Computed values

compound & symmetry & system & experimental value & functional & remark & result \\
\hline
Al2 Cu2 S3 Te1 & #5 & - & - & HSE06 hybrid DFT & - & computed smallest direct gap 2.44 eV; computed electronic band gap E$_{g}$ with SOC included 2.40 eV; volumetric mass density 4.06 g/cc; signed distance to the hull of all other phases (positive above) 43 meV per atom \\
Ba2PrSbO6 & R-3 & - & - & r2SCAN meta-GGA & - & enthalpy of formation -2.8 eV atom⁻¹ \\
Ba1 Nb2 O8 Sr2 & #166 & - & - & HSE06 hybrid DFT & - & volume per atom 16 Å³ per atom \\
B1 C1 Zr2 & #63 & - & - & r2SCAN meta-GGA & - & volumetric mass density 6.31 g/cc; signed distance to the hull of all other phases (positive above) 66 meV per atom; energy of cohesion 7.18 eV atom⁻¹; DOS(E$_{F}$) 0.33 per eV per atom \\
C5 Ni3 Pr4 & #12 & (201) facet, non-spin-polarized & - & r2SCAN meta-GGA & - & specific surface energy 1.2 J m-2 \\
Al2 Si1 Te1 & #122 & - & - & AMSET without the carriers' screening of phonons (r2SCAN's bands fitted to HSE06's, with spin-orbit coupling) & - & ratio of POP to total scattering rate for electrons in the pristine crystal at T = 600 K 88 %; AMSET peak σS² along the most favourable axis divided by σS² along the least favourable axis at equal n-type doping and 600 K 2.0; peak n-type thermoelectric power factor S²σ at 600 K along the most favorable axis, from AMSET 34.5 μW/(cm K²); electron conductivity σ$_{n}$ at 600 K (10¹⁹ electrons/cm³, AMSET) 88 S/cm; μ$_{n}$ from AMSET at 600 K and 10¹⁹ electrons/cm³ 55 cm² V⁻¹ s⁻¹ \\
Cu2 Ga2 S1 Se3 & #5 & - & - & r2SCAN meta-GGA & - & magnetization M 0.0 Bohr magnetons per atom \\
Al1 Ho2 S1 & #63 & - & - & HSE06 hybrid DFT & 4f levels left out & computed E$_{gap}$ 0.0 eV \\
Mg2Al3CrS8 & R-3m & - & - & HSE06 hybrid DFT & - & computed E$_{gap}$ 3.0 eV \\
Ga2 S1 Zr4 & #55 & - & - & r2SCAN meta-GGA & - & enthalpy of formation -0.8 eV atom⁻¹ \\
Hf1 S5 Y2 & #62 & - & - & r2SCAN+rVV10 & - & lattice thermal conductivity κ$_{a}$ at 300 K from r2SCAN BTE calculations 3.04 W m-1 K-1; lattice thermal cond. κ$_{latt}$ ∥ b (T = 300 K, r2SCAN, Boltzmann eq.) 4.27 W m-1 K-1; lattice contribution to the c-axis thermal conductivity at 300 K from Boltzmann transport theory at the r2SCAN level 3.82 W m-1 K-1; thermal-conductivity-weighted median phonon mean free path at 300 K from r2SCAN BTE calculations 40.6 nm; r2SCAN-BTE orientationally averaged lattice thermal conductivity at 300 K in the isotopically pure limit 3.75 W m-1 K-1; r2SCAN BTE 4ph share of heat-carrying phonon scattering at T = 300 K 2.9 % \\
Cu2 Hg1 S3 Se1 Si1 & #8 & - & - & HSE06 hybrid DFT & - & computed E$_{gap}$ 1.5 eV \\
P3 Pd2 Sr3 & #63 & (001) facet & - & r2SCAN meta-GGA & - & specific surface energy 0.8 J m-2 \\
C4 Hf4 Zr1 & #87 & - & - & r2SCAN meta-GGA & - & magnetization M 0.0 Bohr magnetons per atom \\
Ga7 In1 O12 & #2 & (110) facet & - & r2SCAN meta-GGA & - & VBM depth below vacuum 7.1 eV \\
cubic antiperovskite Ba$_{3}$SnO & - & - & - & r2SCAN+rVV10 & only rough, in a semimetal & principal plasma energy ratio ħω_p,mid/ħω_p,max 1 \\
Ag1 Cd1 Ga1 Te3 & #122 & temperature: 300 & - & r2SCAN+rVV10 & - & lattice contribution to the c-axis thermal conductivity at 300 K from Boltzmann transport theory at the r2SCAN level 1.39 W m-1 K-1 \\
Al4 C4 Zr1 & #164 & (0001) facet & - & r2SCAN meta-GGA & - & work function Φ 4.1 eV \\
Cd1 Cu2 Se2 Si1 Te2 & #5 & - & - & r2SCAN with spin-orbit coupling & - & overall single-axis fraction of the VBM spin texture (r2SCAN) 98 %; CBM spin splitting (r2SCAN) 0.000 meV; linear spin-splitting coefficient at the conduction band minimum (r2SCAN) 0.30 eV Å; Rashba character of the spin texture around the conduction band minimum in r²SCAN 84 %; uniaxial spin fraction at the CB edge (r2SCAN) 70 %; r2SCAN overall share of conduction-band-edge spins along a single axis 70 % \\
Ir1 Pr2 Ru1 Si2 & #115 & - & - & r2SCAN meta-GGA & - & compression modulus 85 GPa \\
In3 S4 & #227 & - & - & r2SCAN meta-GGA & - & G 12 GPa; Young's modulus of elasticity 33 GPa \\
Sr3Fe2O5 & Immm & - & - & r2SCAN meta-GGA & - & compression modulus 110 GPa \\
As1 Cu1 Ge1 Te1 & #29 & - & - & r2SCAN meta-GGA & - & compression modulus 62 GPa \\
Cu1 Rh1 V6 & #200 & (100) facet & - & r2SCAN meta-GGA & - & specific surface energy 2.9 J m-2 \\
LiSr3Ti5Ta3O21 & Cmc21 & - & - & HSE06 hybrid DFT & - & computed E$_{gap}$ 4.0 eV \\
Hf7 O16 Ti1 & #1 & - & - & Miller's rule for second-harmonic generation (r2SCAN's χ⁽²⁾, scaled to HSE06's gap) & - & effective NLO coefficient at 1064 nm for optimised phase-matching angles 1.93 pm/V \\
CsCl-type MnHg & #221 & (211) facet & - & r2SCAN meta-GGA & - & work function Φ 4.2 eV \\
beta-Mn-type Mo$_{3}$Al$_{2}$C & - & - & bulk modulus 208.3 GPa (293 K, synchrotron powder XRD in a diamond anvil cell) & DFT (PBEsol) & - & compression modulus 235 GPa \\
C5 Fe11 Mo6 & #12 & - & - & r2SCAN meta-GGA & - & magnetization M 1.3 Bohr magnetons per atom \\
Bi1 Sb2 Te3 & #164 & - & - & r2SCAN+D4 & - & volumetric mass density 6.89 g/cc; signed distance to the hull of all other phases (positive above) 8 meV per atom; DOS(E$_{F}$) 0.02 per eV per atom \\
orthorhombic ZnSiN2 & Pna21 & - & - & Boltzmann equation in r2SCAN & - & r2SCAN BTE coherent share of κ$_{lat}$ at 300 K 0.41 %; ratio of the largest to the smallest principal lattice thermal conductivity at 300 K calculated with r2SCAN 1.19; smallest principal value of the lattice thermal conductivity tensor at 300 K calculated with the r²SCAN functional 50.73 W m-1 K-1; average frequency-normalised phonon broadening at 300 K at the r2SCAN level 0.8 %; average κ$_{L}$ at 300 K (BTE, r2SCAN) 54.38 W m-1 K-1 \\
Li2ZnSnS4 & Pc & - & - & r2SCAN+rVV10 & - & compression modulus 44 GPa \\